Calculated properties

r2SCAN run on Br4MnRb2 (I4/mmm, tetragonal) (remark: not the ground state) finished: lowest zone-center optical phonon frequency (negative if imaginary) = 44.24 cm^-1
PBEsol run on ordered Sn0.75Ge0.25Se (Cm, monoclinic), at 1 GPa finished: lowest zone-center optical phonon frequency (negative if imaginary) = 18.20 cm^-1
BEEF-vdW run on B19 PdTi, (100) plane strained biaxially by +2.4%, remaining dimensions unchanged finished: lowest zone-center optical phonon frequency (negative if imaginary) = 63.84 cm^-1
r2SCAN run on 15R-zinc monosulfide, under uniaxial strain of -4.5% in the [1-100] direction finished: lowest zone-center optical phonon frequency (negative if imaginary) = 47.19 cm^-1, direction-averaged optical dielectric constant = 5.430, n_avg (long-wavelength limit, mean over directions) = 2.330 [measured: unstrained ZnS (phase not stated): electronic permittivity = 5.1 (from n squared); unstrained ZnS (β, cubic, F-43m): refractive index = 2.368 (single crystal, at 589 nm)]
MACE-MPA-0 (machine-learned potential) run on ordered K0.6Li0.4I (Imm2, orthorhombic) finished: lowest zone-center optical phonon frequency (negative if imaginary) = 27.73 cm^-1
SevenNet-0 (machine-learned potential) run on AlCuNi (P4mm, tetragonal) finished: lowest zone-center optical phonon frequency (negative if imaginary) = 93.87 cm^-1
PBEsol run on In2SnPb (I-4m2), +2% uniaxial strain along [010], other dimensions held finished: lowest zone-center optical phonon frequency (negative if imaginary) = 56.63 cm^-1
LDA run on Br6Mo (R-3, rhombohedral), at 8 GPa finished: lowest zone-center optical phonon frequency (negative if imaginary) = 79.47 cm^-1
r2SCAN run on ordered Ga0.5Al0.5BN2 (R3m, rhombohedral), at 6 GPa finished: lowest zone-center optical phonon frequency (negative if imaginary) = 130.4 cm^-1, average κL at 300 K = 33.05 W/(m·K), 300 K lattice thermal conductivity (LTC) transverse to the c axis = 38.90 W/(m·K), κl,avg (300 K, no isotope scattering) = 34.28 W/(m·K)
PBEsol run on NaLiTa2S4 (P-3m1) finished: lowest zone-center optical phonon frequency (negative if imaginary) = 45.46 cm^-1, direction-averaged optical dielectric constant = 11.06, n_avg (long-wavelength limit, mean over directions) = 3.325
r2SCAN run on antifluorite dimagnesium silicide finished: lowest zone-center optical phonon frequency (negative if imaginary) = 266.5 cm^-1, average κL at 300 K = 12.96 W/(m·K), κl,avg (300 K, no isotope scattering) = 14.11 W/(m·K) [measured: thermal conductivity = 7.91 W/(m K)]
rev-vdW-DF2 run on berndtite (stannic sulfide) (P-3m1, trigonal), [1-100], [0001] shear strain component = +0.75% finished: lowest zone-center optical phonon frequency (negative if imaginary) = 193.5 cm^-1, average κL at 300 K = 9.436 W/(m·K), 300 K lattice thermal conductivity (LTC) transverse to the c axis = 13.08 W/(m·K), κl,avg (300 K, no isotope scattering) = 9.618 W/(m·K) [measured: SnS2 (P-3m1): thermal conductivity = 3.45 W/(m K) (nanostructure, 16 nm, in the basal plane, 295 K, microfabricated thermoelectric measurement platform)]
MACE-MPA-0 (machine-learned potential) run on AlZnZr2 (P4/mmm, tetragonal) finished: lowest zone-center optical phonon frequency (negative if imaginary) = 113.2 cm^-1
r2SCAN+D3(BJ) run on tetrachlorostannane (P-43m, cubic) finished: lowest zone-center optical phonon frequency (negative if imaginary) = 82.69 cm^-1
PBEsol run on GaAlN2 (P4/mmm) finished: lowest zone-center optical phonon frequency (negative if imaginary) = 224.4 cm^-1
HSE06 run on cuprous aluminum tetrabromide (I-4, tetragonal), constrained to the CuAlCl4 lattice finished: lowest zone-center optical phonon frequency (negative if imaginary) = 49.31 cm^-1
vdW-DF2 run on ordered Mg0.5Hg0.5SnAs1.5P0.5 (P1, triclinic), +2.25% (001) biaxial strain finished: lowest zone-center optical phonon frequency (negative if imaginary) = 33.77 cm^-1
LDA run on hexagonal diamond elemental silicon (P63/mmc, hexagonal), -0.75% (0001) biaxial strain finished: lowest zone-center optical phonon frequency (negative if imaginary) = 95.06 cm^-1
HSE06 run on As2BGa (R3m, rhombohedral), at 5 GPa finished: lowest zone-center optical phonon frequency (negative if imaginary) = 88.37 cm^-1
Stillinger-Weber (force field) run on Cd4SSe3 (Pm) finished: lowest zone-center optical phonon frequency (negative if imaginary) = 76.40 cm^-1
PBEsol run on Bi2In2OS5 (P1, triclinic) finished: lowest zone-center optical phonon frequency (negative if imaginary) = 43.99 cm^-1, direction-averaged optical dielectric constant = 10.56, n_avg (long-wavelength limit, mean over directions) = 3.250
PBEsol run on Na2MgZrSe4 (P2/m), +1% biaxial strain in the (010) plane finished: lowest zone-center optical phonon frequency (negative if imaginary) = 46.95 cm^-1
EAM (force field) run on AgW5 (Cmmm, orthorhombic), (001) plane strained biaxially by +2%, remaining dimensions unchanged finished: lowest zone-center optical phonon frequency (negative if imaginary) = 110.0 cm^-1
PBEsol run on CsSbCl6 (R-3) finished: lowest zone-center optical phonon frequency (negative if imaginary) = 33.73 cm^-1